First-principles data

## beta-PbO2
SevenNet-0 (machine-learned potential) results
formation energy: -0.86 eV/atom
measured: formation enthalpy -276.65 kJ/mol (298 K)

## Sn3S [P6322]
PBEsol results
formation energy: 0.00 eV/atom

## PbPt2S3Se3 [Cm]
HSE06 results
remark: doubtful: it includes the strain energy of another functional's geometry
formation energy: -0.30 eV/atom

## TaMoSi [P-62m]
LDA results
remark: doubtful: it includes the strain energy of another functional's geometry
formation energy: -0.55 eV/atom

## Bi2SO6 [Cmce]
PBEsol+D3(BJ) results
remark: doubtful: it includes the strain energy of another functional's geometry
formation energy: -1.08 eV/atom

## HfPdAu6 [C2/m], C2/m atomic arrangement with 83% mixed pairs
HSE06 results
remark: doubtful: it includes the strain energy of another functional's geometry
formation energy: -0.26 eV/atom

## RbAgCdS2 [P2/c]
LDA results
remark: doubtful: it includes the strain energy of another functional's geometry
formation energy: -0.70 eV/atom

## TaPd3 [Pmmn]
HSE06 results
formation energy: -0.61 eV/atom
measured: TaPd3 (I4/mmm): formation enthalpy -144.4 kJ/mol, or -0.3742 eV/atom (direct synthesis calorimetry at 1473 K)

## IrRhGe4 [P4/mmm]
RPA@r2SCAN results
formation energy: -0.18 eV/atom

## Ge2ZrSnO6 [Pm]
LAK results
remark: doubtful: it includes the strain energy of another functional's geometry
formation energy: -2.12 eV/atom

## La3CuTiS7 [P6_3]
HSE06 results
formation energy: -1.98 eV/atom

## Ca2Fe2Ge2C [C2/m]
PET-OMat-S (machine-learned potential) results
formation energy: -0.38 eV/atom

## Ti2PtAl3 [Cmmm]
r2SCAN results
formation energy: -0.73 eV/atom

## ZrNi2Zn3 [P6/mmm]
vdW-DF2 results
formation energy: -0.26 eV/atom

## ordered In0.5Ga1.5O3 [Cm]
TPSS results
formation energy: -1.77 eV/atom

## TaSn3SSe7 [P3m1]
HSE06+D3(BJ) results
formation energy: -0.54 eV/atom

## InSbSeTe2 [R-3m], R-3m order with 33% unlike pairs
rev-vdW-DF2 results
formation energy: -0.24 eV/atom

## C10H7Sb3 [P-1]
rVV10 results
formation energy: 0.29 eV/atom

## Zr5Mn4Ru [P4/mmm]
SevenNet-0 (machine-learned potential) results
formation energy: -0.17 eV/atom

## ordered Mg0.2Cd0.4Hg0.4Se [C2/m]
PBEsol results
formation energy: -0.45 eV/atom

## Zr2TiSnS8 [P-3m1]
r2SCAN+rVV10 results
formation energy: -1.45 eV/atom

## LiAlSe2 [I-42d]
mBEEF results
formation energy: -1.26 eV/atom

## Co5Fe2 [C2/m]
N12 results
remark: doubtful: it includes the strain energy of another functional's geometry
formation energy: 0.04 eV/atom

## Pb3CdSSe3 [P4mm]
PBEsol results
formation energy: -0.49 eV/atom

## VSnS3Se [Pm]
rev-vdW-DF2 results
formation energy: -0.62 eV/atom

## Sr3Li2Zn2Sb4 [P-3m1]
HSE06 results
remark: doubtful: it includes the strain energy of another functional's geometry
formation energy: -0.84 eV/atom

## NbWS4 [Cm]
r2SCAN+rVV10 results
formation energy: -1.12 eV/atom

## ordered Mg0.25Hg0.75Se0.25Te0.75 [P3m1]
PBEsol results
formation energy: -0.31 eV/atom

## Ca2TaCo4Si3 [P-4m2]
r2SCAN results
formation energy: -0.38 eV/atom

## AlBi3Mo4N12 [C2]
PET-OMAD-S (machine-learned potential) results
formation energy: -0.12 eV/atom

## ZnIn2GeN4 [I-42m]
MACE-MPA-0+D3(BJ) (machine-learned potential) results
formation energy: -0.15 eV/atom

## Ti8MoWNi6 [I4/mmm]
r2SCAN results
formation energy: -0.27 eV/atom